DFT results

Calculations on a free-standing 2D crystal of Ga2In4TeSe5 (space group #8) (1 ML) with PET-OMat-S+D3(BJ) (machine-learned potential) yield a cleavage energy of 0.30 J/m2.
In the lab, InCuO2 (R-3m) shows a volume of 13.60 Å³/atom (diffraction). With DFT-PBEsol, we obtain for 3R-InCuO2 a volume of 13.6 Å³/atom.
Calculations on Si substituting for N (site 2 of 7) in In5GaAlN7 (space group Cm) (1 in 21) with DFT-PBE (remark: doubtful: the moment doesn't fit the electron count, so bands are partly filled on this k-mesh) yield a net spin moment of the cell of 0.625 μB and a largest spin moment on one atom of 0.128 μB.
Calculations on a free-standing 2D crystal of MoWSeTe3 (space group #11) (1 ML) with r²SCAN+rVV10 (remark: doubtful) yield an ionization energy of 4.91 eV.